Simulation summary

When the C$_{5}$Ta$_{3}$V$_{2}$ (100) surface (space group C2/m) (4.4 Å thin film) is calculated with DFT (PBEsol), the surface energy is 3.92 J/m2. When As$_\text{Ta}$ (site 2 of 2) in 6R-tantalum disulphide (1 of 8 replaced) is calculated with DFT (r2SCAN) (remark: doubtful: it includes the strain energy of another functional's geometry), the substitution energy is 4.32 eV. When C$_\text{Ge}$ in Ge$_{3}$N$_{8}$Si$_{3}$ (space group P$\bar{6}$) (1 of 6 replaced) is calculated with hybrid DFT (HSE06), the theoretical widest gap near the Fermi level is 4.053 eV and the theoretical gap between filled and empty levels is 4.053 eV. We ran DFT-LDA on Sb$_\text{Zr}$ in baddeleyite (zirconium oxide) (1 of 16 replaced) (remark: doubtful: it includes the strain energy of another functional's geometry) and found that its substitution energy is 8.22 eV. We ran r2SCAN+D3(BJ) on Se$_{8}$SnTi$_{2}$Zr (space group P2/m) and found that its volume is 24.0 Å³/atom. When Ag$_\text{i}^{0}$ in Ag$_{4}$CaPd$_{2}$ (space group I4/mmm) (supercell size: 28 atoms) is calculated with DFT (r2SCAN), the largest shift of a host atom is 1.109 Å. When Pb substituting for Sr in Sr6TaO8 (space group Fm-3m) (1 in 12) is calculated with DFT (r2SCAN), the mean distance from the doped site to its 6 nearest neighbours is 2.800 Å and the change in volume per atom is 0.451 %. We ran PET-OMAD-S (machine-learned potential) on P substituting for Te (3-fold site) in Sb4Te3 (space group R-3m) (1 in 12) and found that its substitution energy is 0.60 eV. We ran r2SCAN+rVV10 on Nb substituting for Mo (site 1 of 3) in WMo3S6Te2 (space group Pm) (1 in 6) and found that its lattice constant a is 5.666 Å, its lattice constant b is 3.294 Å, its lattice constant c is 12.96 Å, its mean distance from the doped site to its 6 nearest neighbours is 2.539 Å and its change in volume per atom is 0.369 %. When Zr3Pt2NiGe3 (space group Imm2) is calculated with r2SCAN+rVV10, the volume is 18.5 Å³/atom. We ran hybrid DFT (HSE06) on Ga3P2As (space group Cc) and found that its shortest distance between two atoms is 2.364 Å. We ran AK13 on Cu$_{3}$O$_{8}$P$_{2}$ (space group R3) (remark: not the ground state) and found that its largest spin moment on one atom is 0.673 μB. In experiments on Cu3O8P2 (P-1), the ordered moment is 0.68 μB (for Cu).